Simulation summary

## monoclinic NaCrHfTe4 (Cm), non-spin-polarized
r²SCAN results
calculated density: 6.377 g/cc
average nearest-neighbor distance ⟨dNN⟩: 2.803 angstrom

## Li2Ga2O3Te (C2)
HSE06 results
cell volume per atom: 17.3 Å3/atom

## hexagonal SrCuSb (P63/mmc)
PET-OMat-S (machine-learned potential) results
cell volume per atom: 26.4 Å3/atom

## monoclinic C14H24Si2 (C2/m), under 2 GPa pressure
r2SCAN+rVV10 results
remark: doubtful
hole effective mass mh* harmonically averaged over directions: 2.097 m0

## rhombohedral ordered NbGa0.5Al1.5 (R-3m)
r²SCAN results
elastic tensor component C44: 95.68 GPa
ν_VRH: 0.239
speed of sound (longitudinal, polycrystalline): 6.828 km/s
polycrystalline shear wave velocity: 4.000 km/s
elastic Debye temperature θD: 528.5 K

## hexagonal Sr2NiPd (P63/mmc)
r2SCAN+rVV10 results
ΔEf: -0.25 eV/atom

## orthorhombic Al2Se3 (Pna21), +1.6% [100] uniaxial strain
PBEsol results
cell volume per atom: 21.6 Å3/atom
experiment: unstrained Al2Se3 (Cc): volume 24.63 Å³/atom (diffraction)

## trigonal Fe2Ga3 (P-3m1)
MACE-MPA-0 (machine-learned potential) results
lowest ω_opt(Γ) (< 0 if imaginary): 95.24 1/cm

## rhombohedral Sb2Se2Te (R-3m), -1% [11-20] uniaxial strain
rVV10 results
E_strained − E_unstrained: 0.516 meV per atom
σ (uniaxial, tension positive): -0.557 GPa

## cassiterite (SnO2), under biaxial strain of -1.5% in the (100) plane
r²SCAN results
cell volume per atom: 12.0 Å3/atom
experiment: unstrained SnO2 (P42/mnm): volume 11.92 Å³/atom (diffraction)

## orthorhombic Cu2O (Imma), under biaxial strain of -0.5% in the (010) plane
r²SCAN results
maximum first-shell O–neighbour separation r_max: 1.873 angstrom
strain along the (010) plane normal: 0.138 %

## rhombohedral SrTaSb2 (R-3m)
r²SCAN results
cell volume per atom: 28.1 Å3/atom

## orthorhombic ordered Mg0.5Cd0.5Te (Amm2), +3% [010] uniaxial strain
revM11 results
calculated minimum direct band gap: 6.201 eV
50th-percentile optical transition energy: 9.753 eV

## tetragonal Hf3Mo2C3N2 (I4/mmm)
PBEsol results
calculated energy band gap: 0.00 eV

## monoclinic ReMo2PtTe8 (P2/m)
rev-vdW-DF2 results
average nearest-neighbor distance at the 6-coordinate Re site: 2.681 angstrom

## Cu5Al6 (Immm)
HSE06 results
ΔEf: -0.16 eV/atom

## trigonal GaAl4BAs6 (P3m1)
r²SCAN results
ΔEf: -0.40 eV/atom

## triclinic C10HgMn2O10 (P-1), (010)-plane biaxial strain: +4.5%, cell clamped out of plane
vdW-DF-C09 results
calculated minimum direct band gap: 3.060 eV

## monoclinic NiVO4 (C2/m), -1.5% [010] uniaxial strain
MACE-MPA-0 (machine-learned potential) results
E_strained − E_unstrained: 1.711 meV per atom
σ (uniaxial, tension positive): -3.130 GPa

## tetragonal MoSe2 (P42/mnm)
r²SCAN results
average DOS within approximately ±0.2 eV of the Fermi level: 0.675 states/eV per atom

## tetragonal CaYSe2 (P4/mmm)
SevenNet-l3i5 (machine-learned potential) results
Hill shear modulus: 26.04 GPa
E_VRH: 68.00 GPa
relative energy E_rel (reference: R-3m structure): 15.38 meV per atom
ν_VRH: 0.306
speed of sound (longitudinal, polycrystalline): 4.415 km/s
polycrystalline shear wave velocity: 2.334 km/s

## Pb2CaB2Se6 (C2/m)
PBEsol results
ΔEf: -0.47 eV/atom

## orthorhombic Zr3Nb2Pt (Cmmm)
PBEsol results
average DOS within approximately ±0.2 eV of the Fermi level: 1.246 states/eV per atom

## trigonal Ru3Rh2Co7 (P3m1)
BEEF-vdW results
average DOS within approximately ±0.4 eV of the Fermi level: 1.182 states/eV per atom
spin polarization around the Fermi energy: -19.25 %
maximum site-projected spin moment: 1.785 μB

## tetragonal Hf2FePtSb2 (I-42d), (001)-plane biaxial strain: +2.4%, cell clamped out of plane
r2SCAN+rVV10 results
remark: doubtful
electron effective mass: 2.79 m0

## Pb2CdBi2 (I4/mmm)
r²SCAN results
remark: doubtful: it relaxed to a cell whose proportions differ from the given one's by over 8%
average DOS within approximately ±0.2 eV of the Fermi level: 0.371 states/eV per atom
elastic tensor component C11: 18.61 GPa
elastic tensor component C12: 33.20 GPa
elastic tensor component C13: 32.81 GPa
elastic tensor component C33: 43.44 GPa
elastic tensor component C44: -3.98 GPa

## Mn2Ir4GaAl (P4/mmm)
r²SCAN results
average DOS within approximately ±0.2 eV of the Fermi level: 0.559 states/eV per atom
spin polarization around the Fermi energy: 86.98 %
maximum site-projected spin moment: 3.785 μB
orbital magnetic moment of the most magnetic element: 0.075 μB

## tetragonal Nb5MoSn2 (P-4m2), (001)-plane biaxial strain: -3%, cell clamped out of plane
PET-OMat-S (machine-learned potential) results
E_strained − E_unstrained: 42.21 meV per atom
mean in-plane stress (negative in compression): -13.54 GPa

## tetragonal Sc4RhCu3 (P4/mmm)
MACE-MPA-0 (machine-learned potential) results
lowest ω_opt(Γ) (< 0 if imaginary): 67.53 1/cm

## monoclinic Sr2Pd2TeSeO12 (C2)
r2SCAN+rVV10 results
ΔEf: -1.46 eV/atom

## Li2Ge2S3 (C2/m)
PET-MAD-S 1.6 (machine-learned potential) results
cell volume per atom: 20.3 Å3/atom

## LiZnCdGaSe4 (I-4), +2.25% biaxial strain in the (110) plane
PBEsol results
hole effective mass mh* harmonically averaged over directions: 0.315 m0
E_strained − E_unstrained: 5.917 meV per atom
mean in-plane stress (negative in compression): 1.764 GPa